First-principles data

Within r²SCAN+rVV10, BaLa3Ac2Sb2Te4 (P4/mmm) is found to have a theoretical energy band gap of 0.00 eV.
Within DFT-PBEsol, Sr3Ge2As4 (P-1) is found to have a theoretical energy band gap of 0.64 eV.
Within hybrid DFT (HSE06), Hg35CdO35(O3) (P1) is found to have a theoretical energy band gap of 2.26 eV.
Tl2Ge2S3 (R-3m) was studied in vdW-DF3-opt2, where its theoretical energy band gap equals 0.00 eV.
BaCuSF (P4/nmm) was studied in an optimally tuned hybrid with spin-orbit coupling, where its theoretical energy band gap equals 3.33 eV. When it is measured, the band gap is 3.2 eV (298 K, bulk sample, undoped).
Gd7GaNbV7O32 (Cm) was studied in hybrid DFT (HSE06), where its theoretical energy band gap equals 3.93 eV.
Within hybrid DFT (HSE06), PtTe5 (P2/m) is found to have a theoretical energy band gap of 0.00 eV.
SrAu2 (P6/mmm) was studied in r²SCAN+rVV10, where its theoretical energy band gap equals 0.00 eV.
Within hybrid DFT (HSE06), TiSnO4 (Pbcn) is found to have a theoretical energy band gap of 4.18 eV.
Within r²SCAN+U, Y2FeSbO7 (Imma) is found to have a theoretical energy band gap of 2.43 eV.
(C2H6)(S12) (R-3m) was studied in hybrid DFT (HSE06), where its theoretical energy band gap equals 3.27 eV.
Within hybrid DFT (HSE06), Bi3ScS6 (R-3) is found to have a theoretical energy band gap of 2.33 eV.
Within hybrid DFT (HSE06), AlIrCl6 (C2) is found to have a theoretical energy band gap of 3.75 eV.
Within HSE06+D3, CdCl2 (P-3m1) is found to have a theoretical energy band gap of 4.99 eV. Experimentally, CdCl2 (R-3m) has a band gap of 6.4 eV (single crystal, near-normal-incidence reflectance).
Within DFT (r2SCAN), Na2Li9Ti19WB48 (P6/mmm) is found to have a theoretical energy band gap of 0.00 eV.
Within DD-RSH-CAM with spin-orbit coupling, beta-NaFeO2-type LiGaS2 is found to have a theoretical energy band gap of 5.11 eV. Experimentally, it has a band gap of 4.15 eV.
stannite Ag2ZnGeSe4 was studied in HSE06 with spin-orbit coupling, where its theoretical energy band gap equals 0.72 eV.
Ga20Sn5O39Te (Cm) was studied in r²SCANh, where its theoretical energy band gap equals 2.70 eV.
Within HSE06 with spin-orbit coupling, Cu2MgTiTe4 (P-42m) is found to have a theoretical energy band gap of 1.70 eV.
Within r²SCAN+U, NiTc2O8 (P-3) is found to have a theoretical energy band gap of 3.26 eV.
RhCd (Pm-3m) was studied in DFT (r2SCAN), where its theoretical energy band gap equals 0.00 eV.
SrMg3Hf4O12 (R3) was studied in hybrid DFT (HSE06), where its theoretical energy band gap equals 6.24 eV.
ordered AgIn0.5Ga0.5SeS (C2) was studied in hybrid DFT (HSE06), where its theoretical energy band gap equals 1.56 eV.
Mg16Cd7SnSe8S16 (Pm) was studied in HSEsol, where its theoretical energy band gap equals 1.89 eV.
Within hybrid DFT (HSE06), LiLa3SnTe3 (P21/m) is found to have a theoretical energy band gap of 0.00 eV.
Within DFT (r2SCAN), LaNb7O12 (P2_1/c) is found to have a theoretical energy band gap of 0.61 eV.
Within hybrid DFT (HSE06), LiDyOF2 (Cmcm) (remark: 4f levels left out) is found to have a theoretical energy band gap of 6.74 eV.
Ca5Sn2As6 (P2/m) was studied in hybrid DFT (HSE06), where its theoretical energy band gap equals 0.43 eV.
MoSiN3H (R3m) was studied in hybrid DFT (HSE06), where its theoretical energy band gap equals 2.53 eV.
Within hybrid DFT (HSE06), Ga2GeSe2 (P3m1) is found to have a theoretical energy band gap of 1.15 eV.
Cs3Al11O18 (P2_1/m) was studied in hybrid DFT (HSE06), where its theoretical energy band gap equals 5.06 eV.
ordered Hf0.25Ti0.75O2 (P2/c) was studied in r²SCAN+rVV10, where its theoretical energy band gap equals 3.42 eV.